DFT results

According to HSE06@PBE, a (111) thin film of Ag2O (~8 Å thick, outermost O replaced by S) has a conduction band minimum below the vacuum level of 4.21 eV.
According to HSE06@PBE, the (100) surface of HgZn2S2Se [Imm2] (7.9 Å film) has a conduction band minimum below the vacuum level of 3.88 eV.
At the WC level, the fluorite CdF2 (111) surface [Fm-3m] (slab thickness = 12.5 Å) shows a conduction band minimum below the vacuum level of 5.13 eV. As measured, CdF2 (fluorite, Fm-3m) has an electron affinity of 4 eV (single crystal, photoemission yield).
According to HSE06@PBE, the (001) surface of Sr2HfZrO6 [P21/c] (5.9 Å film) has a conduction band minimum below the vacuum level of 1.54 eV.
At the DFT-r2SCAN level, a 2D slab of MoSe2 shows a conduction band minimum below the vacuum level of 4.04 eV.
At the DFT (LDA) level, a sheet of orthorhombic GeS [Pnma] (1 layer) shows a conduction band minimum below the vacuum level of 3.83 eV. Measurements on GeS (Pnma) find an electron affinity of 4.11 eV (photoemission ionisation energy minus band gap).
At the PBE+D4 level, a (11-20) film of GaSb (about 8 Å thick, with P for the outermost Sb) shows a conduction band minimum below the vacuum level of 3.87 eV.
At the HSE06@PBE level, the m-ZrO2 (010) surface (slab thickness = 10.5 Å) shows a conduction band minimum below the vacuum level of 1.34 eV. Measurements on ZrO2 (phase not stated) find an electron affinity of 2.4 eV.
At the DFT-PBEsol level, the NaCl (001) surface (slab thickness = 5.6 Å) shows a conduction band minimum below the vacuum level of 1.74 eV. In experiments on NaCl (Fm-3m), the electron affinity is 0.5 eV (single crystal, from Ag vacuum threshold minus Ag contact barrier, internal photoemission threshold).
At the HSE06@PBE level, the cubic K2PtBr6 (111) surface [Fm-3m] (slab thickness = 6.1 Å) shows a conduction band minimum below the vacuum level of 4.47 eV.
According to optB86b-vdW, a 2D slab of WS2 has a conduction band minimum below the vacuum level of 4.06 eV.
According to PBE0@PBE, the NaCl-type TlBr (001) surface (slab thickness = 6.8 Å) has a conduction band minimum below the vacuum level of 1.93 eV.
At the DFT-PBEsol level, the tetragonal In2GaP3 (100) surface [I-4m2] (slab thickness = 8.1 Å) shows a conduction band minimum below the vacuum level of 4.08 eV.
At the DFT-r2SCAN level, the monoclinic Si5C3 (010) surface [Cm] (slab thickness = 8.0 Å) (remark: doubtful: the cells may differ in a second way, such as a distortion that only some of them made, so their differences needn't come from the stated change) shows a conduction band minimum below the vacuum level of 4.61 eV.
At the HSE06@PBE level, the monoclinic Ga6P5As (100) surface [C2] (slab thickness = 5.9 Å) shows a conduction band minimum below the vacuum level of 4.69 eV.
At the DFT-PBEsol level, the cubic KNaSe (110) surface [F-43m] (slab thickness = 5.2 Å) shows a conduction band minimum below the vacuum level of 1.68 eV.
According to r2SCAN+D3(BJ), a 2D slab of rhombohedral Bi2Te2Se [R3m] (2-layer) (remark: doubtful) has a conduction band minimum below the vacuum level of 5.06 eV.
At the DFT-PBE level, the trigonal ordered Mg0.5Zn0.5O (11-20) surface [P3m1] (slab thickness = 6.6 Å) shows a conduction band minimum below the vacuum level of 3.56 eV.
According to DFT-PBEsol, the (110) surface of ThCl4 [I41/amd] (14.9 Å film) has a conduction band minimum below the vacuum level of 4.47 eV.
According to DFT-PBE, a 2D slab of BiSb3SeS3Te2 (remark: doubtful) has a conduction band minimum below the vacuum level of 4.71 eV.
At the DFT-PBEsol level, a 2D slab of monoclinic ordered Sn0.5Ge0.5Se0.75Te0.25 [Pm] (number of layers: 1) (remark: doubtful) shows a conduction band minimum below the vacuum level of 3.70 eV.
According to HSE06@PBE, a 2D slab of monoclinic Ga3Se2S [Cm] (number of layers: 1) (remark: doubtful) has a conduction band minimum below the vacuum level of 3.55 eV.
According to DFT-r2SCAN, the trigonal ordered Cd0.25Zn0.75S (11-20) surface [P3m1] (slab thickness = 9.8 Å) has a conduction band minimum below the vacuum level of 3.77 eV.
According to DFT-PBE, the chalcopyrite CuGaS2 (110) surface [I-42d] (slab thickness = 9.5 Å) has a conduction band minimum below the vacuum level of 4.16 eV.